Simulation summary

titanium zirconium nitride TiZr2N3 (No. 164), in the unit cell of HfZr2N3 / LDA+SOC / DOS near E_F (about ±0.2 eV) 0.376 states/eV per atom
ZrNbSi2 (R-3m) / GGA-PBE / DOS near E_F (about ±0.2 eV) 0.550 states/eV per atom / ⟨v_F⟩ 3.830 10⁵ m/s
alpha-NiS, under 5 GPa / GGA-PBEsol / DOS near E_F (about ±0.2 eV) 0.596 states/eV per atom / ⟨v_F⟩ 3.719 10⁵ m/s / unscreened plasma energy averaged over polarisation directions 4.693 eV / unscreened plasma energy in the basal plane 4.052 eV / c-axis Drude plasma frequency 5.764 eV / product of resistivity and electron mean free path, averaged over directions 10.58 10⁻¹⁶ Ω m²
Ta-Ag compound Ta2Ag (No. 164) / GGA-PBEsol / DOS near E_F (about ±0.2 eV) 0.745 states/eV per atom / ⟨v_F⟩ 4.780 10⁵ m/s / polycrystalline shear modulus in the Voigt-Reuss-Hill approximation 50.42 GPa / E_VRH 138.2 GPa / c11 270.7 GPa / c12 128.2 GPa
niobium carbide NbC (No. 194), in the unit cell of NbN / SCAN / DOS near E_F (about ±0.2 eV) 0.539 states/eV per atom
hcp Tl, under 2 GPa / LDA (VWN) / DOS near E_F (about ±0.2 eV) 0.409 states/eV per atom / ⟨v_F⟩ 11.53 10⁵ m/s
cadmium oxide CdO (No. 225), under 6 GPa / GGA-PBE (remark: doubtful) / DOS near E_F (about ±0.2 eV) 0.039 states/eV per atom
Ta3AlC (Pm-3m) / LAK / DOS near E_F (about ±0.2 eV) 1.284 states/eV per atom
hexagonal NiSe (No. 194) / TPSS / DOS near E_F (about ±0.2 eV) 0.633 states/eV per atom / ⟨v_F⟩ 4.123 10⁵ m/s
AlB2-type ZrB2 / r²SCAN / DOS near E_F (about ±0.2 eV) 0.099 states/eV per atom
AlB2-type ScB2 (P6/mmm), at 20 GPa / r²SCAN / DOS near E_F (about ±0.2 eV) 0.264 states/eV per atom / ⟨v_F⟩ 6.566 10⁵ m/s
Au-Bi-Sn compound Au2BiSn (No. 187) / GGA-PBEsol / DOS near E_F (about ±0.2 eV) 0.446 states/eV per atom / polycrystalline shear modulus in the Voigt-Reuss-Hill approximation 21.04 GPa / E_VRH 58.54 GPa / c11 110.4 GPa / c12 81.46 GPa / c13 67.86 GPa
A15 AuTa3 (No. 223) / MS2 / DOS near E_F (about ±0.2 eV) 1.397 states/eV per atom
NbVB (P3m1) / SCAN / DOS near E_F (about ±0.2 eV) 0.678 states/eV per atom / ⟨v_F⟩ 3.608 10⁵ m/s
Cu3OI (No. 221) / GGA-PBEsol / DOS near E_F (about ±0.2 eV) 0.314 states/eV per atom / c11 103.0 GPa / c12 104.8 GPa / c44 2.94 GPa / polycrystalline shear modulus in the Voigt-Reuss-Hill approximation 8.39 GPa / E_VRH 24.52 GPa
fcc Li / vdW-DF2 / DOS near E_F (about ±0.2 eV) 0.492 states/eV per atom / ⟨v_F⟩ 7.866 10⁵ m/s / polycrystalline shear modulus in the Voigt-Reuss-Hill approximation 5.79 GPa / E_VRH 15.42 GPa / c11 17.09 GPa / c12 14.39 GPa; vs measured: Li (Im-3m): shear modulus = 4.4 GPa (Voigt-Reuss-Hill average of measured elastic constants); Li (bcc, Im-3m): Young's modulus = 11.7 GPa
Ta-Mo compound TaMo3 (No. 221) / AM05 / DOS near E_F (about ±0.2 eV) 1.557 states/eV per atom / ⟨v_F⟩ 3.363 10⁵ m/s
Mg-Pt compound MgPt (No. 187) / GGA-PBE / DOS near E_F (about ±0.2 eV) 0.455 states/eV per atom / ⟨v_F⟩ 8.048 10⁵ m/s
AlB2-type TaB2, shear strain of +1.8% between the [1-100] and [0001] directions / r²SCAN / DOS near E_F (about ±0.2 eV) 0.317 states/eV per atom / ⟨v_F⟩ 9.074 10⁵ m/s / unscreened plasma energy averaged over polarisation directions 9.279 eV / product of resistivity and electron mean free path, averaged over directions 5.781 10⁻¹⁶ Ω m² / strain energy E_s 2.124 meV/atom / stress in shear 4.076 GPa
NbRh (P63/mmc) / r2SCAN+SOC / DOS near E_F (about ±0.2 eV) 0.749 states/eV per atom / ⟨v_F⟩ 4.413 10⁵ m/s
B2 IrAl (Pm-3m), at 2 GPa / AM05 (remark: doubtful) / DOS near E_F (about ±0.2 eV) 0.225 states/eV per atom
cubic TaC, +1.6% (001) biaxial strain / GGA-PBEsol / DOS near E_F (about ±0.2 eV) 0.322 states/eV per atom / ⟨v_F⟩ 9.403 10⁵ m/s / unscreened plasma energy averaged over polarisation directions 8.159 eV / unscreened plasma energy in the basal plane 8.127 eV / c-axis Drude plasma frequency 8.221 eV / product of resistivity and electron mean free path, averaged over directions 7.033 10⁻¹⁶ Ω m²; vs measured: unstrained TaC (Fm-3m): plasma energy = 7.9 eV (fit to optical phase data)
tetragonal YC2 (I4/mmm), -1% uniaxial strain along [001] / PW91 / DOS near E_F (about ±0.2 eV) 0.256 states/eV per atom / ⟨v_F⟩ 9.308 10⁵ m/s / strain energy E_s 2.093 meV/atom / stress along the uniaxial loading direction (positive for tension) -4.883 GPa
LaZn5 (P6/mmm) / GGA-PBE / DOS near E_F (about ±0.2 eV) 0.386 states/eV per atom
palladium copper tin antimonide PdCuSnSb (No. 156), in the unit cell of PdAuSnSb / GGA-PBEsol / DOS near E_F (about ±0.2 eV) 0.418 states/eV per atom / ⟨v_F⟩ 8.458 10⁵ m/s / unscreened plasma energy averaged over polarisation directions 6.483 eV / unscreened plasma energy in the basal plane 6.917 eV / c-axis Drude plasma frequency 5.513 eV / product of resistivity and electron mean free path, averaged over directions 10.87 10⁻¹⁶ Ω m²
ordered W0.5Mo0.5N (No. 25) / GGA-PBEsol / DOS near E_F (about ±0.2 eV) 0.508 states/eV per atom / ⟨v_F⟩ 5.615 10⁵ m/s / polycrystalline shear modulus in the Voigt-Reuss-Hill approximation 166.7 GPa / E_VRH 437.3 GPa / unscreened plasma energy averaged over polarisation directions 7.095 eV / product of resistivity and electron mean free path, averaged over directions 6.191 10⁻¹⁶ Ω m²
WP (P-6m2) / r²SCAN / DOS near E_F (about ±0.2 eV) 0.363 states/eV per atom / ⟨v_F⟩ 7.036 10⁵ m/s / unscreened plasma energy averaged over polarisation directions 6.007 eV / unscreened plasma energy in the basal plane 5.600 eV / c-axis Drude plasma frequency 6.749 eV / product of resistivity and electron mean free path, averaged over directions 10.55 10⁻¹⁶ Ω m²
Au (No. 225) / GGA-PBE / DOS near E_F (about ±0.2 eV) 0.291 states/eV per atom / ⟨v_F⟩ 13.29 10⁵ m/s / polycrystalline shear modulus in the Voigt-Reuss-Hill approximation 19.11 GPa / E_VRH 54.86 GPa / c11 156.2 GPa / c12 134.0 GPa; vs measured: shear modulus = 28 GPa (hard), Young's modulus = 77 GPa (293 K), C11 = 186 GPa (single crystal, 298 K, adiabatic), C12 = 157 GPa (fcc)
α-Ge, under 1.5 GPa / GGA-PBE / DOS near E_F (about ±0.2 eV) 0.018 states/eV per atom
Ru-Cu-Al compound RuCu2Al (No. 225), in the unit cell of ZrCu2Al / PW91 / DOS near E_F (about ±0.2 eV) 0.738 states/eV per atom / ⟨v_F⟩ 3.298 10⁵ m/s
Ba (Im-3m), at 1.5 GPa / DFT-LDA / DOS near E_F (about ±0.2 eV) 1.296 states/eV per atom / ⟨v_F⟩ 4.103 10⁵ m/s / polycrystalline shear modulus in the Voigt-Reuss-Hill approximation 7.17 GPa / E_VRH 18.20 GPa / c11 16.60 GPa / c12 11.37 GPa; vs measured: Ba (Im-3m) at ambient pressure: shear modulus = 5 GPa, Young's modulus = 12.7 GPa (293 K, low reliability), C11 = 12.6 GPa (single crystal), C12 = 8 GPa (single crystal)
AuCu3-type In3Y (No. 221), -4.5% (001) biaxial strain / r²SCAN / DOS near E_F (about ±0.2 eV) 0.491 states/eV per atom / unscreened plasma energy averaged over polarisation directions 6.396 eV / unscreened plasma energy in the basal plane 6.588 eV / c-axis Drude plasma frequency 5.993 eV / product of resistivity and electron mean free path, averaged over directions 11.39 10⁻¹⁶ Ω m² / ρ_0λ within the basal plane 10.73 10⁻¹⁶ Ω m²